Simulation summary

When SnC₃O₈ (C2) is calculated with DFT (PBEsol), the electron effective mass is 0.69 m_e. When Pb3SO6 (P21/m) is measured, the volume is 16.23 Å³/atom (diffraction). We ran DFT-LDA on Pb₃SO₆ (Cmcm) and found that its mean atomic volume is 17.1 Å³ per atom. We ran PBE0 on LuAlO3 (R-3c) (on the lattice of ScAlO3) and found that its computed bandgap is 8.08 eV. We ran SevenNet-0 (machine-learned potential) on HgBa₂Ca₂Mn₃O₈ (P4/mmm) and found that its C44 is 1.77 GPa and its ν_VRH is 0.319. Experiment gives AlAs (F-43m) an electronic permittivity of 8.5. We ran DFT (PBE) on wurtzite aluminium arsenide (P6₃mc) and found that its lowest optical phonon frequency at Γ (imaginary shown as negative) is 70.86 1/cm and its mean high-frequency relative permittivity is 9.444. When indium gallium antimonide (In₂GaSb₃) (I4̄m2) is calculated with DFT-LDA, the enthalpy of formation is -0.11 eV per atom. We ran DFT-LDA on TlGaSeTe (R3m) and found that its bulk modulus is 31 GPa. When the V-Mn-Ni compound V₂MnNi (P4/mmm) is calculated with r2SCAN meta-GGA, the mean density of states in a window of roughly ±0.2 eV centred on EF is 1.222 states/eV per atom and the avg. Fermi velocity vF is 2.454 10⁵ m/s. When scandium indium nitride (ScIn₃N₄) (Pm3̄m) ((001) in-plane biaxial strain of -3%) is calculated with MACE-MPA-0+D3(BJ) (machine-learned potential), the strain energy is 26.08 meV/atom and the mean in-plane stress (negative in compression) is -12.03 GPa. When calcium aluminum hafnium oxide (CaAl₂HfO₆) (P4/mmm) is calculated with DFT (PBE), the mean atomic volume is 10.0 Å³ per atom. We ran DFT (PBE) on titanium manganese copper arsenide (TiMnCuAs) (I4₁/amd) and found that its lattice parameter a is 3.686 Å and its c-axis lattice parameter is 33.62 Å. We ran SevenNet-l3i5 (machine-learned potential) on indium gallium aluminum oxide (InGaAl₂O₆) (R3) (uniaxial strain ε = -2.4% along [0001]) and found that its mean atomic volume is 9.9 Å³ per atom. We ran DFT (PBE) on yttrium nickel silicide (YNi₂Si₂) (I4/mmm) and found that its mean density of states in a window of roughly ±0.2 eV centred on EF is 0.613 states/eV per atom. In the lab, unstrained Ta2C (P-3m1) shows a volume of 13.77 Å³/atom (293 K, diffraction). When α-Ta2C (P-3m1) (-2.4% biaxial strain in the (0001) plane) is calculated with DFT-LDA, the mean atomic volume is 12.9 Å³ per atom. Experiment gives unstrained CdTe (F-43m) a volume of 34.01 Å³/atom (diffraction). When hexagonal cadmium(II) telluride (P6₃mc) ((0001) in-plane biaxial strain of -0.8%) is calculated with SevenNet-l3i5+D3(BJ) (machine-learned potential), the mean atomic volume is 34.5 Å³ per atom. When the Co-Ni-Pd compound CoNi₄Pd₅ (P6̄m2) is calculated with PET-OMat-S (machine-learned potential), the enthalpy of formation is 0.08 eV per atom. We ran PBE+SOC on Zr₂InC MAX phase (uniaxial strain ε = -3% along [0001]) and found that its mean density of states in a window of roughly ±0.2 eV centred on EF is 0.307 states/eV per atom. When Hg2ZnCd3SSe5 (P3m1) is calculated with PET-OMAD-S (machine-learned potential), the bulk modulus is 53 GPa. Experiment gives GaAlO3 (alloy, R-3c) a band gap of 6.45 eV (film, XPS energy-loss onset). When GaAlO3 (Cm) (+1% biaxial strain in the (001) plane, other dimensions held) is calculated with PBE+D3(BJ), the computed lowest direct bandgap is 2.877 eV. When CoNiCuAl3 (Pm) (-2.25% biaxial strain in the (010) plane, other dimensions held) is calculated with DFT (PBE), the mean density of states in a window of roughly ±0.4 eV centred on EF is 0.374 states/eV per atom, the electron spin polarization in an energy window around EF is -6.24 % and the max. atomic spin moment ms is 0.563 Bohr magnetons. When Mo₃ReS₆Se₂ (Cm) is calculated with optB88-vdW, the mean density of states in a window of roughly ±0.4 eV centred on EF is 0.279 states/eV per atom. We ran rigid-ion Morse (force field) on magnesium zinc oxide (Mg₃Zn₄O₇) (R3m) (ordering with R3m symmetry, 43% of pairs unlike) and found that its mean atomic volume is 11.8 Å³ per atom. When rock-salt lanthanum monosulphide (Fm3̄m) is calculated with DFT (PBEsol), the mean density of states in a window of roughly ±0.2 eV centred on EF is 0.541 states/eV per atom and the avg. Fermi velocity vF is 7.319 10⁵ m/s. When Ga₃PAs₂ (P3m1) is calculated with GW (G0W0@PBEsol), the computed lowest direct bandgap is 1.218 eV.